DFT results

| formula | symmetry | expt. | functional | atomic volume [Å3/atom] |
|---|---|---|---|---|
| PdSe₆Br₂ | P1̄ | - | optB86b-vdW | 26.2 |
| AgNiF3 | I4/mcm | - | DFT (r2SCAN) | 12.0 |
| YRhB | P6̄m2 | - | DFT (r2SCAN) | 16.3 |
| cesium hexafluorotitanate | Fm3̄m | Cs2TiF6 (P-3m1): volume 18.59 Å³/atom (295 K, diffraction) | DFT (r2SCAN) | 20.5 |
| BaY₂TiO₆ | P2₁ | - | DFT (r2SCAN) | 15.5 |
| Na₂PdSe₂ | Immm | - | r²SCAN+rVV10 | 21.8 |
| Rb3MnF6 | I41/a | - | r²SCAN+U | 17.6 |
| RhSbSe₃ | Pnma | - | r²SCAN+rVV10 | 22.5 |
| RbCuRu₂O₆ | P1̄ | - | r²SCAN+rVV10 | 14.8 |
| Ti₂CS | P6₃/mmc | volume 12.49 Å³/atom (diffraction) | DFT (PBE) | 12.5 |
| AlNb₃O₆ | P6₃/mcm | - | DFT (PBEsol) | 10.8 |
| wurtzite-kesterite CZTS | - | Cu2ZnSnS4 (I-4): volume 20.02 Å³/atom (293 K, diffraction) | r²SCAN+rVV10 | 19.6 |
| LiEu₂Cd | I4/mmm | - | DFT (r2SCAN) | 30.6 |
| Ti₃MnN | Pm3̄m | - | DFT (PBE) | 13.8 |
| NiVF₈ | C2/m | - | r²SCAN+U | 12.1 |
| ScMgB | Cmcm | - | DFT (r2SCAN) | 16.7 |